| formula | space group | case | theory | calculated bandgap [eV] | lab value |
|---|---|---|---|---|---|
| PdCu₃InBi | P6̄m2 | at p = 8 GPa | BLYP | 0.00 | - |
| lead monosulfide (PbS) | - | two-dimensional crystal | PBEsol | 1.53 | - |
| Mg₂CdZnO₄ | P4/mmm | +3% equibiaxial strain in (001) | PBEsol | 0.00 | - |
| PbLaFe2O6 | R32 | - | HSE06 | 0.00 | - |
| ordered Al₀.₂₅In₀.₇₅P | P4̄3m | under uniaxial strain of +2% in the [110] direction, other dimensions fixed | GW (G0W0@PBEsol) | 1.60 | Al0.25In0.75P (alloy, P63mc): band gap = 2.05 eV (nanostructure, 300 K, cathodoluminescence) |
| Ta₄InAlC₂ | P6̄m2 | - | PBE | 0.00 | - |
| InScAsCl | R3m | at p = 8 GPa | rev-vdW-DF2 | 0.82 | - |
| Al3InN4 | I4/mmm | +2.4% uniaxial strain along [001], other dimensions held | HSE06@PBE | 3.17 | - |
| LiAuTaCl₆ | R3 | uniaxially strained by -3% along [11̄00] | LDA | 0.00 | - |
| ScGaO₃ | R3c | - | GW (G0W0@PBE) | 5.23 | - |
| BNbO₄ | I4₁/amd | - | HSE06 | 4.18 | - |
| NaCl-type yttrium monobismuthide | - | - | SCAN | 0.00 | band gap = 0 eV (metallic, no gap) |